Computed values

Pd5Ta (#65), (151) facet | r2SCAN | vacuum work function: 4.70 eV
La4N3 (#166), (0001) facet | r2SCAN+rVV10 | vacuum work function: 3.80 eV
rutile-type tantalum dioxide, (001) facet | r2SCAN | vacuum work function: 3.34 eV
SnSc3C (#221), (110) facet | r2SCAN | vacuum work function: 2.63 eV
In2Sc2N (#166), (0001) facet | r2SCAN | vacuum work function: 4.38 eV
Al7Pt4La3 (#12), (001) facet | r2SCAN+rVV10 | vacuum work function: 3.84 eV
RhLuGe (#62), (210) facet | r2SCAN+rVV10 | vacuum work function: 4.15 eV
Sn4HgS8 (#166), (0001) facet | r2SCAN+rVV10 | vacuum work function: 5.33 eV
LaCuSb2 (P4/nmm), (201) surface | r2SCAN+rVV10 | vacuum work function: 4.07 eV
Zr3ZnGa3 (Cmcm), (001) surface | r2SCAN | vacuum work function: 4.23 eV
Ir2Ge3 (#194), (0001) facet | r2SCAN | vacuum work function: 4.51 eV
Ti3Nb2 (I4/mmm), (105) surface | r2SCAN+rVV10 | vacuum work function: 4.39 eV
Cu2ThGe2 (#12), (111) facet | r2SCAN | vacuum work function: 4.32 eV
Rh4Hf3 (#148), (14-50) facet | r2SCAN | vacuum work function: 4.40 eV
kagome iron monostannide (#191), (10-10) facet | r2SCAN | vacuum work function: 4.32 eV; vs measured: FeSn (hexagonal kagome (alternating Fe3Sn and Sn2 layers), P6/mmm): work function = 4.1 eV (film, (0001) face, secondary electron cut-off photoemission)
CsCl-type RhHf, (110) facet | r2SCAN | vacuum work function: 4.02 eV
Au3Sc2Ca (#123), (001) facet | r2SCAN | vacuum work function: 2.40 eV
SnCuZr (#62), (101) facet | r2SCAN+rVV10 | vacuum work function: 4.45 eV
Zr4O (#148), (10-10) facet | PBEsol | vacuum work function: 3.15 eV
Ni6VGe (#123), (112) facet | r2SCAN | vacuum work function: 4.99 eV
Ga3Ca3Si2 (#63), (114) facet | r2SCAN | vacuum work function: 3.53 eV
Pt4CaSi2 (#136), (100) facet | r2SCAN | vacuum work function: 3.21 eV
SnRhMg3 (#63), (132) facet | PBEsol | vacuum work function: 3.93 eV
CrTlTe2 (#164), (0001) facet | r2SCAN | vacuum work function: 3.32 eV
Cu5Y3 (#63), (021) facet | r2SCAN | vacuum work function: 3.16 eV
ZrRuSi (P-62m), (20-21) surface | r2SCAN | vacuum work function: 4.16 eV
Co2Mg3Y4 (#10), (20-1) facet | r2SCAN+rVV10 | vacuum work function: 2.98 eV
Ga2InNi3 (#191), (0001) facet, no spin | r2SCAN | vacuum work function: 4.35 eV
Pb4Y5 (#64), (010) facet | r2SCAN | vacuum work function: 3.17 eV
Pt9Sc2Sb (#123), (113) facet | r2SCAN+rVV10 | vacuum work function: 5.02 eV
La2O (#123), (110) facet | r2SCAN+rVV10 | vacuum work function: 2.55 eV
Heusler InAu2Pr, (331) facet | r2SCAN | vacuum work function: 3.69 eV